At the MACE-MPA-0 (machine-learned potential) level, B2NP (space group Cm) (-0.75% biaxial strain in the (001) plane) shows a volume per atom of 8.8 Å³ per atom. According to GFN1-xTB (tight binding), ordered Al₀.₇₅In₀.₂₅As (space group P4̄3m) (-0.5% uniaxial strain parallel to [110]) has a volume per atom of 22.6 Å³ per atom. At the AM05 level, lanthanum lutetium oxide (space group P3m1) shows a volume per atom of 14.1 Å³ per atom. According to DFT (PBEsol), ordered AlP₀.₈₇₅As₀.₁₂₅ (space group Cm) ((010) in-plane biaxial strain of -1%) has a longest Al–neighbour distance in the first coordination sphere of 2.581 Å and an out-of-plane strain ε_⊥ for the (010) orientation of 0.648 %. At the DFT-LDA level, MgAuF3 (space group Pm-3m) (remark: doubtful: it includes the strain energy of another functional's geometry) shows a formation energy of -2.25 eV atom⁻¹. At the DFT (PBEsol) level, WMoCaBaO₈ (space group I4̄) shows a unit-cell edge length a of 5.438 Å, a c-axis length of 11.90 Å, a calculated density of 5.523 g/cm3 and a ⟨d_NN⟩ of 1.910 Å. According to HSE06 hybrid DFT, 2H-silicon ((0001) in-plane biaxial strain of +3.6%) (remark: doubtful: the step to a band edge, which was taken from another method's bands, may not hold here) has a calculated direct gap E_g,dir of 1.022 eV. In experiments on unstrained Si (Fd-3m), the smallest direct gap is 3.48 eV. According to DFT (PBE), InAuSe₂ (space group P3m1) has a formation energy of -0.27 eV atom⁻¹. According to DFT (PBE), Nb₂LaKO₆ (space group P4/mmm) ((100) in-plane biaxial strain of -0.5%) has a DOS within ~0.2 eV of E_F of 0.285 states/eV per atom, an energy relative to the unstrained structure of 0.896 meV/atom and an average in-plane stress (tensile positive) of -1.990 GPa. According to r2SCANh, LiScSTe (space group Pmm2) has a calculated energy band gap of 0.66 eV. According to DFT (PBE), Mo₂W (space group Fmmm) (biaxially strained by +2% in the (100) plane, cell otherwise fixed) has a DOS within ~0.2 eV of E_F of 0.570 states/eV per atom, a mean Fermi velocity ⟨v_F⟩ of 7.179 10⁵ m/s, an energy relative to the unstrained structure of 24.04 meV/atom and an average in-plane stress (tensile positive) of 11.92 GPa. At the PBE0 level, GeSi₂O₆ (space group C222) shows a calculated direct gap E_g,dir of 7.146 eV. According to DFT (PBEsol), In3AlN3Sb (space group Pmm2) (+2.4% shear strain between [100] and [001]) has a DOS within ~0.2 eV of E_F of 0.160 states/eV per atom, an energy relative to the unstrained structure of 1.516 meV/atom and a shear component of the stress tensor of 1.135 GPa. According to DFT (PBE), AgMo₅ (space group P2/m) (-2% uniaxial strain parallel to [001]) has a DOS within ~0.2 eV of E_F of 0.622 states/eV per atom, an energy relative to the unstrained structure of 3.367 meV/atom and a uniaxial stress (tension positive) of -3.309 GPa. According to DFT (PBEsol), TaCrC₂ (space group P4/mmm) has a lowest optical phonon frequency at Γ (imaginary shown as negative) of 174.8 cm-1. According to MACE-MPA-0 (machine-learned potential), niobium dioxide (space group C2/m) has a volume per atom of 14.0 Å³ per atom. In experiments on NbO2 (I41/a), the volume is 11.68 Å³/atom (diffraction).